Simulation summary

| Compound | Space group | measured | Theory | Incompressibility [GPa] |
|---|---|---|---|---|
| BaGd2ZnO5 | No. 62 | - | r²SCAN | 133 |
| ordered In1.5Al0.5O3 | No. 148 | - | r²SCAN | 181 |
| HfTaB3 | No. 63 | - | r²SCAN+rVV10 | 263 |
| NiAs-type cobalt arsenide | - | CoAs (MnP-type orthorhombic, Pnma): bulk modulus = 123 GPa (high-pressure diffraction) | r²SCAN | 145 |
| La2BiTe | No. 141 | - | r²SCAN | 54 |
| Y4AsSe3 | No. 139 | - | r²SCAN | 83 |
| ScTaOs2 | No. 225 | - | r²SCAN | 249 |
| ordered Hf0.25Zr0.75N | No. 166 | - | r²SCAN | 267 |
| Y5In2O2 | No. 74 | - | r²SCAN+rVV10 | 76 |
| ScIn2 | No. 65 | - | r²SCAN+rVV10 | 72 |
| UPt8 | I4/mmm | - | r²SCAN+rVV10 | 258 |
| Ag8Hg16In7ZrSe32 | No. 1 | - | r²SCAN+rVV10 | 42 |
| Ba3AlP3 | No. 64 | - | r²SCAN | 43 |
| Al16Ti7NbO40 | Fmm2 | - | r²SCAN | 199 |
| NbTeSe | No. 11 | - | r²SCAN+D4 | 40 |
| V2SiO5 | No. 70 | - | r²SCAN | 201 |
| sylvanite (AgAuTe4) | - | bulk modulus = 41.1 GPa (low-pressure monoclinic P2/c, single crystal, 300 K, high-pressure XRD) | r²SCAN+rVV10 | 36 |
| Ce2W2Si2C | No. 12 | - | r²SCAN | 124 |
| HfTe4 | No. 11 | - | r²SCAN | 15 |
| Ru2SiB2 | No. 139 | - | r²SCAN | 301 |
| Pd4AgAl | C2/m | - | r²SCAN | 154 |
| Re2Si | No. 139 | - | r²SCAN | 340 |
| Li4Fe5Ti2O12 | No. 4 | - | r²SCAN+U | 127 |
| LiPt7 | No. 225 | - | GGA-PBEsol | 254 |